Formula, Space group, Case, Functional, Remark, Result, measured
B2 MgAg, Pm-3m, spin-orbit: if heavy, r2SCAN, -, "lowest principal value of ρe-ph at 300 K from r2SCAN with any correction for spin-orbit interaction 3.75 μΩ cm; maximum-to-minimum directional resistivity ratio from r2SCAN with any spin-orbit coupling correction 1.00; ρph(77 K) from Ziman's formula (r2SCAN, with any SOC correction) 0.72 μΩ cm; r2SCAN phonon-limited temperature coefficient of resistivity α at 300 K with any correction for spin-orbit coupling 0.353 % per K; electron momentum relaxation time at 300 K (Drude model) 17.5 fs; Drude plasma frequency calculated with r2SCAN 8.62 eV", -
ScMg3Pt4, No. 51, -, "r2SCAN, from the optical spectrum", -, intraband plasma energy ħω_p 5.96 eV, -
Y3MnO7, C2221, -, HSE06, -, calculated direct gap Eg^dir 1.87 eV; bandgap calculated with spin–orbit coupling (SOC) 1.87 eV, -
CaCu2V2O8, P21/c, -, "r2SCAN+U, from the elastic constants", -, polycrystalline longitudinal sound velocity 5.47 km/s; polycrystalline transverse sound velocity 2.83 km/s; θD from the elastic constants Cij 387 K, -
Hf9Mo4Fe, P63/mmc, -, r2SCAN, -, crystallographic density Dx 12.45 g/cm³; signed distance to the hull of all other phases (positive above) 13 meV per atom; cohesive energy Ec 6.12 eV/atom; total density of states (TDOS) at EF 0.98 per eV per atom, -
Ag2CdZn, No. 123, -, "r2SCAN, from the Fermi surface", -, average unscreened plasma frequency 8.51 eV, -
Mn2Pd5Sn, No. 55, -, r2SCAN+rVV10, -, total magnetic moment per atom 0.0 Bohr magnetons per atom, -
LuRu2P2, No. 139, -, r2SCAN, -, total magnetic moment per atom 0.0 Bohr magnetons per atom, -
Ca2V3O8, No. 12, -, r2SCAN, -, crystallographic density Dx 3.85 g/cm³; signed distance to the hull of all other phases (positive above) 31 meV per atom; cohesive energy Ec 6.07 eV/atom, -
TlLaTiO4, No. 129, -, r2SCAN+rVV10, -, formation energy from the elements -3.0 eV/atom, -
Sr3BiN, Pm-3m, "temperature: 300, grain: 50, mass of: Sr, mass: 40.1", "Boltzmann equation in r2SCAN, with Sr's mass set to 40.1", -, mean LTC at 300 K and 50 nm grain size from BTE calculations with the r2SCAN meta-GGA after changing one element's atomic mass 2.59 W/m-K, -
Zr2AsTe, No. 160, -, r2SCAN, -, formation energy from the elements -1.1 eV/atom, -
Ta3Te4Se2, C2/m, -, "r2SCAN+rVV10, quasi-harmonic to first order", -, average linear thermal expansion coefficient from 300 to 1000 K calculated with r2SCAN 17.4 ×10⁻⁶ K⁻¹; (∂P/∂T)_V at 300 K (r2SCAN) 1.52 MPa/K; r2SCAN Grüneisen parameter γ at 300 K 0.96; αV/3 at 300 K (r2SCAN) 16.8 ×10⁻⁶ K⁻¹, -
Mn5(AsO4)3Cl, No. 176, -, r2SCAN+U, -, "thermal-conductivity-weighted median phonon mean free path Λ50 at 300 K (Boltzmann transport, r2SCAN with Hubbard U) 20.7 nm; four-phonon scattering fraction for heat-carrying modes at 300 K from the Boltzmann transport equation with r2SCAN+U 7.9 %", -
FePd7, No. 139, -, r2SCAN, -, largest atom-resolved magnetic moment 3.58 Bohr magnetons; μ_0M_s 0.57 T; E(lowest non-FM order) − E(FM) 47 meV per magnetic atom, -
cobalt pentlandite (Co9S8), -, -, r2SCAN, -, average volume per atom 14 Å3/atom, volume = 14.39 Å³/atom (diffraction)
Ho3N2Se, P63/mmc, -, r2SCAN, -, crystallographic density Dx 9.81 g/cm³; signed distance to the hull of all other phases (positive above) 17 meV per atom; total density of states (TDOS) at EF 0.18 per eV per atom, -
ScNi2Al, No. 225, -, "r2SCAN, quasi-harmonic to first order", -, αV/3 at 300 K (r2SCAN) 12.27 ×10⁻⁶ K⁻¹; average linear thermal expansion coefficient from 300 to 1000 K calculated with r2SCAN 13.1 ×10⁻⁶ K⁻¹; r2SCAN Grüneisen parameter γ at 300 K 1.83; (∂P/∂T)_V at 300 K (r2SCAN) 5.19 MPa/K, -
LaAg10Zn2, No. 12, -, r2SCAN, -, crystallographic density Dx 9.33 g/cm³; signed distance to the hull of all other phases (positive above) 9 meV per atom; cohesive energy Ec 2.85 eV/atom; total density of states (TDOS) at EF 0.39 per eV per atom, -
ZrNbGa, No. 194, spin-orbit: if heavy, r2SCAN, -, "logarithmic average phonon frequency ω_log in r2SCAN, including any spin-orbit correction 18.4 meV; λep⟨(ħω)²⟩ in r²SCAN, including any correction for spin–orbit coupling 135 meV²", -
MgIrO4, No. 14, -, r2SCAN, -, calculated VBM–CBM gap 0.0 eV, -
VO (vanadium monoxide), No. 59, (101) surface, r2SCAN, -, ionization potential (IP) 2.0 eV, -
magnesium aluminate spinel, -, (110) surface, r2SCAN, -, specific surface energy 2.1 J/m², "MgAl2O4 (spinel, Fd-3m): mean surface energy = 1.8 J/m² (surface enthalpy, average over faces, derived indirectly, oxide melt solution calorimetry)"
CuGeAsTe, No. 160, -, Boltzmann equation in the hybrid HSE06, "without scattering by electrons; metallic, and in good metals electrons carry most of the heat; the lattice part leaves out scattering by electrons, so may be too high", "κe at 300 K (Wiedemann–Franz, r2SCAN) 15.00 W/m-K; ratio of κL along the most conductive direction to that along the least conductive at 300 K (Boltzmann transport, HSE06) 1.21; HSE06 Boltzmann-transport lattice thermal conductivity κl along the poorest-conducting direction at 300 K 10.61 W/m-K; HSE06 lattice thermal conductivity κ_lat at 300 K, averaged over x, y and z 12.12 W/m-K", -